Simulation summary

LiMgAuGe (lithium magnesium gold germanide) (No. 216); PBE; formation energy per atom -0.37 eV per atom
chalcopyrite-type LiPN2; HSEsol; computed band gap 5.02 eV
PuTc2O7 (Cmc21); r²SCAN; computed band gap 0.00 eV
LiFe2SbO6 (No. 31); r²SCAN; computed E_g (direct) 1.90 eV
ScSeCl (No. 59); PBE; net magnetization 0.00 μ_B/atom
Li4SbS2Br3 (No. 11); r²SCAN; formation energy per atom -1.33 eV per atom
cotunnite-type plumbous bromide (No. 62); r²SCAN+rVV10; computed E_g (direct) 3.66 eV [expt.: band gap 4.1 eV (8 K, two-photon excitation spectroscopy)]
ZrSe2 (zirconium(IV) selenide) (No. 164); PBE; density 4.81 g/cm³; E_hull (compound itself excluded from the hull) -109 meV per atom; cohesive energy of the solid 5.17 eV per atom [expt.: density 5.47 g/cm³, cohesive energy 5.09 eV per atom (heats of formation)]